{"formula": "Zn2ScSbO6", "sg": "R3", "xc": "r²SCANh", "cell volume per atom [Å³ per atom]": 11.1}
{"formula": "Cu3BSe4", "sg": "I-42m", "xc": "r²SCAN", "cell volume per atom [Å³ per atom]": 18.5}
{"formula": "titanium monotelluride", "sg": "Pnma", "xc": "r²SCAN", "cell volume per atom [Å³ per atom]": 22.5, "lab value": "TiTe (P63/mmc): volume 20.34 Å³/atom (diffraction)"}
{"formula": "TiGe2O6", "sg": "P4_2/mnm", "xc": "r²SCAN+U", "cell volume per atom [Å³ per atom]": 9.7}
{"formula": "KAuTe", "sg": "P63/mmc", "xc": "r²SCAN+rVV10", "cell volume per atom [Å³ per atom]": 30.4, "lab value": "volume 30.36 Å³/atom (diffraction)"}
{"formula": "Sc3Ir2Cu", "sg": "Cmmm", "xc": "r²SCAN", "cell volume per atom [Å³ per atom]": 16.7}
{"formula": "SrSn3Se4", "sg": "R3m", "xc": "HSEsol", "cell volume per atom [Å³ per atom]": 28.2}
{"formula": "NiSbSe", "sg": "P213", "xc": "r²SCAN", "cell volume per atom [Å³ per atom]": 18.9, "lab value": "volume 18.79 Å³/atom (diffraction)"}
{"formula": "Pb4SnTeS4", "sg": "R3m", "xc": "r²SCAN+rVV10", "cell volume per atom [Å³ per atom]": 27.2}
{"formula": "Ti3O(PO4)3", "sg": "P2_1/m", "xc": "r²SCAN", "cell volume per atom [Å³ per atom]": 13.0}
{"formula": "ZnMnCl4", "sg": "R-3m", "xc": "r²SCAN+U+rVV10", "cell volume per atom [Å³ per atom]": 21.8}
{"formula": "LiTi4N5", "sg": "I4/m", "xc": "r²SCAN", "cell volume per atom [Å³ per atom]": 9.2}
{"formula": "LaY3Sc4O12", "sg": "Pm", "xc": "r²SCAN+rVV10", "cell volume per atom [Å³ per atom]": 12.4}
{"formula": "LaAuIn2", "sg": "I4/mmm", "xc": "r²SCAN", "cell volume per atom [Å³ per atom]": 25.6}
{"formula": "NaFeAlH6", "sg": "P312", "xc": "r²SCAN+rVV10", "cell volume per atom [Å³ per atom]": 8.7}
{"formula": "Fe7Si4O16", "sg": "P21/c", "xc": "r²SCAN+U", "cell volume per atom [Å³ per atom]": 11.0}
{"formula": "tin disulfide", "sg": "Fdd2", "xc": "r²SCAN+rVV10", "cell volume per atom [Å³ per atom]": 30.4}
{"formula": "La10Sn4O3", "sg": "I4/mmm", "xc": "r²SCAN", "cell volume per atom [Å³ per atom]": 27.5}
{"formula": "Sc3AgS", "sg": "Cmcm", "xc": "r²SCAN", "cell volume per atom [Å³ per atom]": 20.6}
{"formula": "Zn5SeS4", "sg": "I-4", "xc": "HSE06", "cell volume per atom [Å³ per atom]": 20.6}
{"formula": "Sr2Cu2ZnO2S2", "sg": "I4/mmm", "xc": "HSEsol", "cell volume per atom [Å³ per atom]": 15.3}
{"formula": "ZnAl2GeN4", "sg": "I-42m", "xc": "HSE06", "cell volume per atom [Å³ per atom]": 10.8}
{"formula": "LiInSi2O6 clinopyroxene", "xc": "HSE06", "cell volume per atom [Å³ per atom]": 11.3, "lab value": "volume 11.19 Å³/atom (diffraction)"}
{"formula": "Ca2PI", "sg": "R-3m", "xc": "r²SCAN", "cell volume per atom [Å³ per atom]": 29.7, "lab value": "volume 29.75 Å³/atom (diffraction)"}
{"formula": "Ta3Te2", "sg": "R32", "xc": "r²SCAN", "cell volume per atom [Å³ per atom]": 24.4}
{"formula": "Cr3GaC2", "sg": "P6_3/mmc", "xc": "PBEsol", "cell volume per atom [Å³ per atom]": 10.0}
{"formula": "ScAlB3", "sg": "Cmcm", "xc": "r²SCAN", "cell volume per atom [Å³ per atom]": 9.9}
{"formula": "Gd3ZnAlS7", "sg": "P63", "xc": "r²SCAN", "cell volume per atom [Å³ per atom]": 21.4}
{"formula": "La2Hg3Sn3", "sg": "Pmmm", "xc": "r²SCAN", "cell volume per atom [Å³ per atom]": 26.9}
{"formula": "ThPdAl3", "sg": "I4mm", "xc": "r²SCAN", "cell volume per atom [Å³ per atom]": 19.7}
{"formula": "BaAu2S2", "sg": "I4_1/amd", "xc": "r²SCAN", "cell volume per atom [Å³ per atom]": 27.1, "lab value": "volume 26.10 Å³/atom (293 K, diffraction)"}
{"formula": "CaSiAs2", "sg": "I-42d", "xc": "HSE06", "cell volume per atom [Å³ per atom]": 24.2}